DFT results

SrSnO$_2$ (R3m, no. 160) was studied in HSE06@PBE, where its calculated minimum direct band gap equals 3.347 eV.

Ba$_2$ZrPbO$_6$ (P4/mmm, no. 123) was studied in HSE06@PBE, where its calculated minimum direct band gap equals 1.849 eV.

Mg2CrSeO8 (Amm2) was studied in HSEsol, where its calculated minimum direct band gap equals 3.825 eV.

Within PBE+D3(BJ), CdMg$_3$SeTe$_3$ (Pmm2, no. 25) is found to have a calculated minimum direct band gap of 1.724 eV.

Si$_2$GeSn (P$\bar{4}$m2, no. 115) (+0.8% uniaxial strain along [110]) was studied in LAK, where its calculated minimum direct band gap equals 0.782 eV.

Within DFT-HSE06, NaLi$_5$P$_2$ (P3m1, no. 156) is found to have a calculated minimum direct band gap of 2.418 eV.

BaAl$_2$HfO$_6$ (P4/mmm, no. 123) was studied in DFT (LDA), where its calculated minimum direct band gap equals 2.394 eV.

GaAlAs$_2$ (P3m1, no. 156) (on the lattice of GaAlP2) was studied in HSE06@PBE, where its calculated minimum direct band gap equals 2.075 eV.

Within DFT-PBE, Sc$_3$InN$_4$ (C2/m, no. 12) (-3% biaxial strain in the (001) plane) is found to have a calculated minimum direct band gap of 1.470 eV.

GeBi$_2$Sb$_2$Te$_7$ (P3m1, no. 156) was studied in LDA (VWN), where its calculated minimum direct band gap equals 0.218 eV.

Within DFT-PBE, indium(III) oxide (In$_2$O$_3$) (P$\bar{3}$m1, no. 164) is found to have a calculated minimum direct band gap of 0.789 eV. In experiments on In2O3 (cubic, Ia-3), the band gap is 2.8 eV (direct).

cubic silver niobate was studied in LAK, where its calculated minimum direct band gap equals 2.074 eV. In experiments on AgNbO3 (Pbcm), the optical gap is 2.8 eV (roughly, at an unstated temperature, by optical absorption, on a polycrystal).

Cd$_2$SSe (P$\bar{4}$m2, no. 115) was studied in GW (G0W0@PBEsol), where its calculated minimum direct band gap equals 1.238 eV.

Zr$_2$S$_3$Se (P3m1, no. 156) was studied in DFT (LDA), where its calculated minimum direct band gap equals 0.931 eV.

Within DFT (LDA), scotlandite (lead sulfite) is found to have a calculated minimum direct band gap of 3.224 eV.

B$_4$N$_3$P (Imm2, no. 44) was studied in HSE06@PBE, where its calculated minimum direct band gap equals 2.165 eV.

Within r2SCAN+D3(BJ), AlB$_3$N$_4$ (Imm2, no. 44) is found to have a calculated minimum direct band gap of 3.290 eV.

A two-dimensional crystal of germanium monosulfide (GeS) (-0.5% biaxial strain in its plane) was studied in HSE06@PBE, where its calculated minimum direct band gap equals 2.562 eV.

Within PBE0, ScGaN$_2$ (P3m1, no. 156) (on the lattice of ScAlN2) is found to have a calculated minimum direct band gap of 4.247 eV.

rock-salt BaSe (Fm-3m) was studied in PBE0, where its calculated minimum direct band gap equals 3.783 eV. Experimentally, BaSe (Fm-3m) has a smallest direct gap of 3.66 eV (NaCl structure, 2 K, at X).

InGaN$_2$ (P3m1, no. 156) (on the lattice of InAlN2) was studied in PBE0, where its calculated minimum direct band gap equals 2.277 eV. Measurements on In0.5Ga0.5N (alloy, wurtzite, P63mc) find a band gap of 1.75 eV (film, 295 K, optical absorption).

Within DFT-PBEsol, BaTeSe (Fmmm, no. 69) (+1% biaxial strain in the (010) plane, other dimensions held) is found to have a calculated minimum direct band gap of 0.933 eV.

AgPO3 (R3m) was studied in GW (G0W0@PBE), where its calculated minimum direct band gap equals 3.832 eV.

MgZnAsF (P3m1, no. 156) was studied in PBE+D3(BJ), where its calculated minimum direct band gap equals 1.080 eV.

BiScO3 (R3c) was studied in DFT-HSE06, where its calculated minimum direct band gap equals 4.362 eV.

Within DFT-r2SCAN, NaCuS (P4/nmm, no. 129) (+3% biaxial strain in the (001) plane, other dimensions held) is found to have a calculated minimum direct band gap of 0.664 eV.

Within r2SCAN+rVV10, CdH2O2 (P-3m1) (+1.5% uniaxial strain along [11-20]) is found to have a calculated minimum direct band gap of 2.561 eV.

Ba$_2$BiTaO$_6$ (Pmm2, no. 25) was studied in r2SCANh, where its calculated minimum direct band gap equals 3.225 eV. In experiments on Ba2BiTaO6 (R-3), the band gap is 3.2 eV (film, 40 nm, optical absorption).

Within DFT-PBE, HgP$_2$ (P4$_3$2$_1$2, no. 96) is found to have a calculated minimum direct band gap of 1.192 eV.

Within DFT (LDA), Mo$_2$S$_3$Se (P3m1, no. 156) (+3.6% uniaxial strain along [11-20], other dimensions held) is found to have a calculated minimum direct band gap of 1.119 eV.

Ti3SiO8 (P2/m) (-3.6% biaxial strain in the (001) plane, other dimensions held) was studied in LAK, where its calculated minimum direct band gap equals 2.355 eV.

Within HSE06@PBE, W$_2$SeTe$_3$ (P3m1, no. 156) is found to have a calculated minimum direct band gap of 1.340 eV.